Simulation summary

* InSb [Immm]: PET-OMat-S (machine-learned potential) bulk modulus 46 GPa [measured: InSb (zincblende, F-43m): bulk modulus 47.4 GPa]
* RhSrBaO₄ [I4mm, No. 107]: PBE density of states within about 0.2 eV of the Fermi level 0.505 states/eV per atom, spin polarisation near the Fermi level -46.55 %
* Heusler TiFe2Sn [Fm-3m], -0.5% biaxial strain in the (001) plane: PW91 (remark: doubtful) density of states within about 0.2 eV of the Fermi level 0.112 states/eV per atom
* Ga7BP8 [Pm], on the lattice of Ga7BAs8: PBEsol (remark: without LO-TO splitting) highest zone-center phonon frequency 531 cm⁻¹
* GeSe2O6 [P21/c]: PBE volume 14.9 Å³ per atom
* NbTaLi₂O₆ [R3, No. 146]: PBEsol volume 11.1 Å³ per atom
* HfSiO4 [Cmmm], at 6 GPa: PW91 volume 10.1 Å³ per atom [measured: HfSiO4 (I41/amd) at ambient pressure: volume 10.73 Å³/atom (diffraction)]
* Ni₃IrSi₄ [Pm, No. 6]: r2SCAN volume 12.6 Å³ per atom
* B2 AuZn [Pm-3m]: PBEsol density of states within about 0.2 eV of the Fermi level 0.233 states/eV per atom, mean Fermi velocity 15.22 10⁵ m/s, shear modulus (Hill average) 24.02 GPa, Young's modulus (Hill average) 68.24 GPa, elastic constant C11 149.7 GPa, elastic constant C12 139.4 GPa [measured: C11 147.4 GPa (single crystal, experiment), C12 133.9 GPa (single crystal, experiment)]
* MoSeTe [R3m, No. 160]: vdW-DF2 formation energy -0.34 eV per atom
* Sr₂N (strontium subnitride) [R3̄m, No. 166], under uniaxial strain of +0.5% in the [0001] direction: r2SCAN density of states within about 0.2 eV of the Fermi level 0.288 states/eV per atom, mean Fermi velocity 5.168 10⁵ m/s, energy relative to the unstrained cell 0.090 meV/atom, uniaxial stress, positive in tension 0.231 GPa
* Sb₂Te₃ (antimony(III) telluride) [R3̄m, No. 166]: PBE+D3(BJ) volume 31.5 Å³ per atom [measured: volume 31.24 Å³/atom (diffraction)]
* AlGa₃B₂N₆ [Cm, No. 8], at 12 gigapascals: r2SCAN mean electron effective mass 0.44 electron masses
* ordered Ge₀.₁Si₀.₉ [R3m, No. 160], under uniaxial strain of -0.8% in the [0001] direction: PET-OMAD-S (machine-learned potential) volume 20.2 Å³ per atom
* B₂NP [P3m1, No. 156], biaxially strained by +2% in the (112̄0) plane: LDA energy relative to the unstrained cell 12.54 meV/atom, mean in-plane stress, positive in tension 11.28 GPa
* ordered Ge₀.₂₅Si₀.₇₅ [R3m, No. 160]: PBE elastic constant C33 177.1 GPa, elastic constant C44 54.02 GPa
* NiMoSi [F4̄3m, No. 216]: PBEsol density of states within about 0.2 eV of the Fermi level 1.119 states/eV per atom, mean Fermi velocity 2.006 10⁵ m/s, spin polarisation near the Fermi level 18.99 %, largest spin moment on one atom 0.756 μB
* Na3AsS3 [R3c]: PET-MAD-S 1.6 (machine-learned potential) lowest optical phonon at the zone centre (negative if imaginary) 73.64 cm⁻¹
* Nb₄HfN₅ [Immm, No. 71], at 5 gigapascals: PBEsol lattice constant a 3.083 Å, lattice constant b 4.343 Å, lattice constant c 15.73 Å, density 9.777 g/cm³, mean distance to the nearest neighbour 2.171 Å, shortest distance from Hf to its first shell of neighbours 2.163 Å
* SiGe [P63/mmc], -1.2% uniaxial strain along [11-20]: Tersoff (force field) (remark: without LO-TO splitting) highest zone-center phonon frequency 504 cm⁻¹ [measured: Si0.5Ge0.5 (diamond-type random alloy, Fd-3m): highest zone-centre phonon 490 cm⁻¹ (film, 300 K, Raman scattering)]
* ScGaN2 [R-3m], on the lattice of ScInN2: GW (G0W0@PBE) calculated band gap 2.54 eV
* AlB3N4 [Imm2]: PET-OMAD-S (machine-learned potential) (remark: doubtful: it includes the strain energy of another functional's geometry) formation energy -0.89 eV per atom
* SnMnSe₃ [R3, No. 146], +2% axial strain along [0001] at fixed cross-section: PBE mean distance to the nearest neighbour 2.595 Å, shortest distance from Sn to its first shell of neighbours 2.811 Å, longest distance from Sn to its first shell of neighbours 2.871 Å
* ordered WS₀.₇₅Se₁.₂₅ [Cm, No. 8], under uniaxial strain of +3% in the [010] direction: PET-OMat-S+D3(BJ) (machine-learned potential) volume 19.4 Å³ per atom
* Tl₂MgN₂ [R3̄m, No. 166]: PBE+D3 volume 16.2 Å³ per atom
* rocksalt lead(II) telluride, under uniaxial strain of +1% in the [001] direction: HSE06@PBE calculated smallest direct gap 1.157 eV [measured: unstrained PbTe (rocksalt, Fm-3m): smallest direct gap 0.32 eV (300 K)]
* NbTaHfC₃ [P3̄m1, No. 164], 33% unlike-species pairs, P3̄m1 ordering: PBEsol (remark: doubtful: it includes the strain energy of another functional's geometry) formation energy -0.79 eV per atom
* Sb₂S₃ (antimony sulfide) [R3̄m, No. 166], biaxially strained by +1.2% in the (0001) plane: PET-OMat-S+D3(BJ) (machine-learned potential) (remark: without LO-TO splitting) highest zone-center phonon frequency 275 cm⁻¹
* ordered In₀.₂Ga₀.₈P [I4̄, No. 82]: PBEsol (remark: doubtful) mean electron effective mass 0.10 electron masses
* GaTeCl, free-standing 2D crystal: r2SCAN calculated band gap 2.72 eV
* rhombohedral Sb [R-3m]: SCAN (remark: doubtful: it includes the strain energy of another functional's geometry) energy relative to the Pm-3m structure -23.31 meV/atom
* TiSiO₄ (titanium orthosilicate) [F4̄3m, No. 216]: SCAN volume 20.4 Å³ per atom